HSE06 run on CrB-type yttrium monosilicide, Zr incorporated on the Y sublattice (Zr_Y), 1-in-16 replacement finished: density of electronic states g(E) within roughly 0.4 eV on either side of the Fermi level = 0.402 states/eV per atom
PBEsol run on LaPdZn2Si (space group Imm2, #44), (010) face, 8.6 Å thick (remark: doubtful) finished: density of electronic states g(E) within roughly 0.2 eV on either side of the Fermi level = 0.523 states/eV per atom
PET-MAD-S 1.6 (machine-learned potential) run on Zn4In2AsPN8 (space group Pm, #6) finished: average volume per atom = 11.9 A^3/atom
PBEsol run on Ta7W5 (space group Cmmm), neutral W-on-Ta antisite (next to 8 Ta), 24-atom cell, W-rich finished: energy of formation = -0.33 eV
PBEsol run on ScZnGe (space group P63/mmc, #194), Sb incorporated on the Ge sublattice (Sb_Ge), 1-in-12 replacement finished: density of electronic states g(E) within roughly 0.4 eV on either side of the Fermi level = 0.275 states/eV per atom
vdW-DF2 run on Mn4Co6SiGe (space group Amm2) (remark: doubtful: it includes the strain energy of another functional's geometry) finished: enthalpy of formation = -0.05 eV atom⁻¹
HSE06+D3 run on In2GaTeSe2 (space group Cm, #8) finished: calculated direct gap Eg,dir = 1.238 eV
optB86b-vdW run on Ni3In2Se2 (space group R-3m, #166), S incorporated on the Se sublattice (S_Se), 1-in-8 replacement (remark: doubtful: it includes the strain energy of another functional's geometry) finished: substitution energy E_sub = -0.59 eV
r2SCAN run on Cd4S3Te (space group R3m, #160), (11-20) face, 8.5 Å thick finished: electron affinity χ = 4.07 eV
HISS run on Pb4CdS3Se2 (space group R3m, #160) finished: calculated band gap = 1.15 eV
BEEF-vdW run on spinel GeCu2O4 finished: maximum local spin moment = 0.581 Bohr magnetons [experiment: ordered moment 0.89 μB (for Cu, 2 K, neutron powder diffraction)]
PBEsol run on Ag2Ta2Se5S (space group Cm, #8) finished: density of electronic states g(E) within roughly 0.4 eV on either side of the Fermi level = 0.123 states/eV per atom, alloy formation enthalpy from the Cmcm parent compounds AgTaS3 and AgTaSe3 = 7.189 meV/atom